{"formula": "LiLa₂FeO₆", "sg": "R3̄", "case": "-1% biaxial strain parallel to (112̄0)", "xc": "r2SCAN+rVV10", "remark": "not the ground state", "average volume per atom [Å^3/atom]": 11}
{"formula": "Ti2Fe2RhPdAl2", "sg": "P-4m2", "xc": "PBEsol", "average volume per atom [Å^3/atom]": 13}
{"formula": "Fe₆GeSn", "sg": "P4/mmm", "xc": "PBEsol", "magnetic moment [μB/atom]": 1.4}
{"formula": "CaCu4In2Sn", "sg": "R-3m", "xc": "r2SCAN", "remark": "doubtful: it includes the strain energy of another functional's geometry", "heat of formation [eV per atom]": 0.0}
{"formula": "SrCd₆Zn₄", "sg": "P6̄m2", "xc": "HISS", "average DOS within approximately ±0.4 eV of the Fermi level [states/eV per atom]": 0.246}
{"formula": "CsSn₂Br₅", "sg": "I4/mcm", "xc": "PBEsol+D3", "directionally averaged hole effective mass (harmonic mean) [m_e]": 1.948}
{"formula": "C18H8N4Te2", "sg": "C2/m", "case": "at 1 GPa", "xc": "r2SCAN+D3(BJ)", "calculated bandgap [eV]": 0.0}
{"formula": "Nb₂VMn₃", "sg": "P6₃/mmc", "case": "120° spin structure", "xc": "rVV10", "remark": "doubtful", "magnetic moment [μB/atom]": 0.0}
{"formula": "TaRh", "sg": "Pmma", "xc": "r2SCAN", "calculated bandgap [eV]": 0.0, "experimental value": "TaRh (phase not stated): band gap = 0 eV (a metal, no gap)"}
{"formula": "Cr₃Ir", "sg": "Pm3̄n", "xc": "r2SCAN+rVV10", "average DOS within approximately ±0.2 eV of the Fermi level [states/eV per atom]": 1.417}
{"formula": "YScAu2Si2", "sg": "P3m1", "case": "on the lattice of YScAu2Ge2", "xc": "HSE06", "remark": "doubtful: the average over energy may be far from the value at the Fermi level itself, and can even change the other way", "average DOS within approximately ±0.2 eV of the Fermi level [states/eV per atom]": 0.207}
{"formula": "HfTiW2Si4", "sg": "Pmmm", "xc": "rMS-RPBEl", "average DOS within approximately ±0.2 eV of the Fermi level [states/eV per atom]": 0.523}
{"formula": "W2Ru5Co", "sg": "Amm2", "xc": "HSE06", "average DOS within approximately ±0.2 eV of the Fermi level [states/eV per atom]": 0.541}
{"formula": "Ag₃Pd₃InSb", "sg": "Imm2", "case": "+1.2% biaxial strain parallel to (010)", "xc": "PET-OMat-S (machine-learned potential)", "E_strained − E_unstrained [meV atom⁻¹]": 2.287, "mean in-plane stress (negative in compression) [GPa]": 1.661}
{"formula": "C40 TiSi2", "sg": "P6222", "case": "-2% biaxial strain in the (10-10) plane", "xc": "PET-MAD-S 1.6 (machine-learned potential)", "average volume per atom [Å^3/atom]": 13, "experimental value": "unstrained TiSi2 (Fddd): volume = 14.14 Å³/atom (diffraction)"}
{"formula": "CrIr₂", "sg": "C2/m", "xc": "r2SCAN+rVV10", "average DOS within approximately ±0.2 eV of the Fermi level [states/eV per atom]": 0.892}
{"formula": "MgZnV₂O₆", "sg": "Amm2", "case": "parallel magnetic moments", "xc": "HSE06", "maximum atom-resolved spin moment [μ_B]": 1.030}
{"formula": "RbK₃I₄", "sg": "Cmmm", "xc": "WC", "heat of formation [eV per atom]": -1.6}
{"formula": "Ca₃Ni₂O₆", "sg": "R3̄c", "xc": "PBEsol", "average volume per atom [Å^3/atom]": 11}
{"formula": "LaLuSe₃", "sg": "Pnma", "xc": "HSE06", "calculated bandgap [eV]": 2.8}
{"formula": "CaSnS₂", "sg": "P4/mmm", "xc": "rMS-RPBEl", "heat of formation [eV per atom]": -1.2}
{"formula": "Zr3RuZn2", "sg": "I4/mmm", "case": "I4/mmm order with 56% unlike pairs", "xc": "PBEsol", "heat of formation [eV per atom]": -0.4}
{"formula": "HfFe₄Cu", "sg": "F4̄3m", "xc": "PBEsol", "heat of formation [eV per atom]": -0.1}
{"formula": "Pb3Hg2S4Te", "sg": "R3m", "xc": "TM", "remark": "doubtful: the gap is so narrow that the bands may be crossed or inverted", "calculated lowest direct bandgap [eV]": 0.537}